First-principles data

formula  space group  system  experimental value  functional  remark  result
HfSn3O8  Cmmm  at 1.5 GPa  -  DFT-r2SCAN  -  volume 10.8 Å³ per atom
HfPtSi (hafnium platinum silicide)  Pnma  -  volume = 15.91 Å³/atom (diffraction)  CHGNet 0.3.0 (machine-learned potential)  doubtful: it relaxed to a cell whose proportions differ from the given one's by over 8%  volume 16.5 Å³ per atom
Cs$_{6}$AuCuO$_{2}$ (cesium gold copper oxide)  P$\bar{6}$m2  (0001) biaxial strain, ε = +0.5%  -  DFT-PBEsol  doubtful  lattice constant c 6.952 Å; strain normal to the (0001) plane -0.170 %
Si3C  R3m  -4.5% uniaxial strain along [1-100]  -  Tersoff (force field)  -  volume 14.0 Å³ per atom
TaWN$_{2}$ (tantalum tungsten nitride)  P3m1  -  -  DFT-r2SCAN  -  density of states within about 0.2 eV of the Fermi level 0.733 states/eV per atom; mean Fermi velocity 2.767 10⁵ m/s
CoAg intermetallic  Cmmm  -  -  EAM (force field)  -  lowest optical phonon at the zone centre (negative if imaginary) -70.46 cm⁻¹
HfN  F-43m  -  -  DFT-PBE  -  density of states within about 0.2 eV of the Fermi level 0.323 states/eV per atom; mean Fermi velocity 7.383 10⁵ m/s
SiO2  Ima2  at 16 GPa  SiO2 (P3221) at ambient pressure: volume = 12.57 Å³/atom (diffraction)  PET-OMAD-S (machine-learned potential)  -  volume 10.8 Å³ per atom
InBNSb  P3m1  -  -  r²SCAN+rVV10  doubtful: it includes the strain energy of another functional's geometry  formation energy 0.05 eV per atom
CuAu-ordered GaInSb$_{2}$  P$\bar{4}$m2  uniaxial strain ∥ [110]: +1%  -  SCAN  -  energy relative to the unstrained cell 0.353 meV/atom; uniaxial stress, positive in tension 0.405 GPa
tetragonal Na4AsBr  #139  -  -  PET-OMAD-S (machine-learned potential)  without LO-TO splitting  highest zone-center phonon frequency 201 cm⁻¹
InBNAs  P3m1  -  -  MACE-MPA-0 (machine-learned potential)  -  lowest optical phonon at the zone centre (negative if imaginary) 78.04 cm⁻¹
Al  Fm-3m  +1% biaxial strain in the (001) plane  unstrained Al (Fm-3m): volume = 16.41 Å³/atom (diffraction)  DFT-PBE  -  volume 16.7 Å³ per atom
SnGeSi6  R3m  +3.6% biaxial strain in the (0001) plane  -  GFN1-xTB (tight binding)  doubtful: the gap is so narrow that the bands may be crossed or inverted  calculated smallest direct gap 0.335 eV
In$_{4}$PSb$_{3}$  P3m1  -  -  DFT-PBEsol  -  density 5.514 g/cm³; mean distance to the nearest neighbour 2.715 Å; lattice constant a 4.487 Å; lattice constant c 14.78 Å; mean distance from the P site to its 4 nearest neighbours 2.650 Å
TaNbC$_{2}$ (tantalum niobium carbide)  P$\bar{6}$m2  (0001) biaxial strain, ε = -0.8%  -  DFT-PBE  -  volume 11.5 Å³ per atom
BaTiO$_{3}$ (barium titanium oxide)  Pm$\bar{3}$m  same cell size and shape as SrTiO$_{3}$  unstrained BaTiO3 (Pm-3m): band gap = 3.41 eV (thermal gap from high-temperature equilibrium conductivity (above 600 C), conductivity minimum vs PO2)  DFT-HSE06  -  calculated band gap 3.30 eV
Bi$_{2}$O$_{2}$Te  R3m  8 GPa  -  optB88-vdW  -  volume 20.0 Å³ per atom
MgCl$_{2}$ (magnesium chloride)  P4$_{2}$/mnm  (001) plane strained biaxially by +2%, remaining dimensions unchanged  -  PBE+D3  -  hole mass (harmonic mean over directions) 1.609 m_e; energy relative to the unstrained cell 4.694 meV/atom; mean in-plane stress, positive in tension 1.567 GPa
Sn$_{2}$NbMo$_{2}$S$_{10}$ (tin niobium molybdenum sulfide)  P$\bar{3}$m1  -  -  rVV10  -  lattice constant a 3.508 Å; lattice constant c 29.26 Å; density 4.489 g/cm³; mean distance to the nearest neighbour 2.525 Å
Sn$_{3}$Hf$_{3}$N$_{8}$ (tin hafnium nitride)  Imm2  -  -  DFT-PBEsol  -  density 9.051 g/cm³; mean distance to the nearest neighbour 2.103 Å; lattice constant a 6.360 Å; lattice constant b 6.385 Å; lattice constant c 9.068 Å; mean distance from the Hf site to its first shell of neighbours 2.151 Å
CoPt$_{2}$NiSi$_{4}$ (cobalt platinum nickel silicide)  Pm  (010) biaxial strain, ε = -2%  -  MACE-MPA-0 (machine-learned potential)  -  energy relative to the unstrained cell 7.092 meV/atom; mean in-plane stress, positive in tension -4.323 GPa
Mg$_{2}$GeZn$_{2}$O$_{5}$  R3m  same cell size and shape as Mg$_{2}$CdZn$_{2}$O$_{5}$  -  PW91  -  hole mass (harmonic mean over directions) 3.944 m_e
LiMg$_{2}$ intermetallic  P$\bar{3}$m1  uniaxial strain ∥ [11$\bar{2}$0]: +0.75%  -  PET-OMat-S (machine-learned potential)  -  volume 21.8 Å³ per atom
hcp Re  P6$_{3}$/mmc  -  volume = 14.71 Å³/atom (diffraction)  DFT-r2SCAN  -  volume 14.7 Å³ per atom
Rb2Fe2ZnO4  C2/c  -  -  PBE+U  -  net magnetic moment 0.00 μB per atom
Na6TiV2F18  P-3m1  -  -  PBE+U  -  lattice constant a 9.701 Å; lattice constant c 4.645 Å
Mg$_{2}$PBr  R$\bar{3}$m  -  -  MACE-MPA-0 (machine-learned potential)  -  formation energy -0.97 eV per atom
SnCdPSb  R3m  -  -  PET-OMAD-S (machine-learned potential)  without LO-TO splitting  highest zone-center phonon frequency 273 cm⁻¹
BiSbS3  C2  +3.6% biaxial strain in the (100) plane  -  DFT-r2SCAN  -  calculated smallest direct gap 1.690 eV
KRbCd$_{2}$O$_{3}$ (potassium rubidium cadmium oxide)  R$\bar{3}$m  3 GPa  -  DFT-PBE  -  volume 23.7 Å³ per atom
In$_{3}$GaN$_{4}$ (indium gallium nitride)  Pm  (010) biaxial strain, ε = +2%  -  GFN1-xTB (tight binding)  -  energy relative to the unstrained cell 5.793 meV/atom; mean in-plane stress, positive in tension 2.778 GPa